Computed values

| formula | space group | case | method | remark | result | measured |
|---|---|---|---|---|---|---|
| Fr2NbBr6 (francium niobium bromide) | Fm-3m, cubic | (110)-oriented surface, 11.4 Å thick film | PET-MAD-S 1.6 (machine-learned potential) | - | surface formation energy 0.17 J m-2 | - |
| La3Y2Au3 intermetallic | Immm, orthorhombic | - | PET-OMAD-S (machine-learned potential) | - | volume per atom 27.2 Å³/atom | - |
| GeSiO4 | Pmmm, orthorhombic | S substituting for O (next to 3 Ge), sublattice concentration 1/32 | SevenNet-0 (machine-learned potential) | - | substitutional energy 6.24 eV | - |
| Y3PdZn3Ge2 (yttrium palladium zinc germanide) | P-62m, hexagonal | (10-10)-oriented surface, 17.8 Å thick film | v2-sregTM | - | E_vac − E_F 3.12 eV | - |
| Zn4Ge4SiAs7 | P1 | close pair | PET-MAD-S 1.6 (machine-learned potential) | - | defect pairing energy (negative when pairing is favourable) 0.081 eV | - |
| CaCo2BP | I4mm, tetragonal | - | PBEsol+DMFT | - | max. long-lived d moment (PM state) 0.058 μ_B; largest instantaneous d-shell magnetic moment 1.377 μ_B; quasiparticle mass enhancement 1.207 | - |
| Al3Sc6InGa2N12 | P-1 | - | PET-OMat-S (machine-learned potential) | - | K_0 201 GPa | - |
| Mg6YAg4 intermetallic | P-6m2, hexagonal | neutral Mg vacancy defect (4-fold site), vs. pure elements, 33 atoms/cell | HSE06 | doubtful: it includes the strain energy of another functional's geometry | E_form 0.94 eV | - |
| FeAuSb4 (iron gold antimonide) | P2/m, monoclinic | (110)-oriented surface, 9.4 Å thick film | GGA-PBEsol | - | surface formation energy 0.66 J m-2 | - |
| Cu7Al intermetallic | Fm-3m, cubic | neutral Al vacancy defect, Al-rich limit, 32-atom supercell | MS-PBEl | doubtful: it includes the strain energy of another functional's geometry | E_form 2.18 eV | - |
| Ta2Nb3VC3 (tantalum niobium vanadium carbide) | P3m1, trigonal | neutral Nb-on-Ta antisite (site 2 of 2), simulation box of 36 atoms | r2SCAN-L | - | mean density of states in a window of roughly ±0.4 eV centred on E_F 0.431 states/eV per atom | - |
| AgInZrTe3 (silver indium zirconium telluride) | P2_1/m, monoclinic | - | LDA | doubtful: it includes the strain energy of another functional's geometry | formation energy -0.50 eV atom⁻¹ | - |
| WMo8 intermetallic | I4/mmm, tetragonal | neutral C interstitial defect, simulation box of 27 atoms | HSE12s | - | mean density of states in a window of roughly ±0.4 eV centred on E_F 0.494 states/eV per atom | - |
| Au4Si | C2221 | (001) surface, 3.9 Å film | HSE12s | - | mean density of states in a window of roughly ±0.2 eV centred on E_F 0.205 states/eV per atom | - |
| U3Pd3Sb4 (uranium palladium antimonide) | I-43d, cubic | - | mTASK | doubtful: the moment doesn't fit the electron count, so bands are partly filled on this k-mesh | maximum site-projected spin moment 2.250 μ_B | - |
| CuBiW2O8 (copper bismuth tungsten oxide) | P1, triclinic | - | GGA-PBEsol | - | a 5.009 Å; length of lattice vector b 6.022 Å; lattice parameter c 6.166 Å | a = 6.074, b = 6.083, c = 5.006 Å (crystal structure determination, on the paper's own axes) |
| Au2Cu13 intermetallic | P-1, triclinic | Cd substituting for Au, sublattice concentration 1/4 | SevenNet-l3i5 (machine-learned potential) | - | substitutional energy 0.48 eV | - |
| CoV intermetallic | Pm-3m, cubic | (110)-oriented surface, 8.1 Å thick film | optB86b-vdW+SOC | - | total magnetic moment per atom 0.49 μB/atom | - |
| Mg2ZnNiO4 | Cmmm | - | MACE-MPA-0 (machine-learned potential) | not the ground state | K_0 166 GPa | - |
| germanium(IV) sulfide | I-42d, tetragonal | Cu substituting for Ge, sublattice concentration 1/10 | HSE12s | - | theoretical max. energy gap near E_F 2.596 eV; theoretical HOMO-LUMO gap 0.000 eV; total magnetic moment per cell 1 μ_B; maximum site-projected spin moment 0.133 μ_B | undoped GeS2 (amorphous): optical gap 3.2 eV (298 K, approximate) |
| In3Al2N2P3 (100) | Imm2, orthorhombic | 3.8 Å thick film | r²SCAN | - | E_vac − E_CBM 4.10 eV | - |
| iridium monosilicide (010) | P2_1/c, monoclinic | 6.8 Å thick film | BEEF-vdW | - | mean density of states in a window of roughly ±0.2 eV centred on E_F 0.321 states/eV per atom | - |
| Na5RuO4 (sodium ruthenium oxide) | C2/m, monoclinic | - | HSE06 | - | average distance d_avg from Na to the 4 nearest atoms 2.323 Å | - |
| SrMg5P4 (strontium magnesium phosphide) | P-3m1, trigonal | - | HSE06 | - | volume per atom 21.2 Å³/atom | - |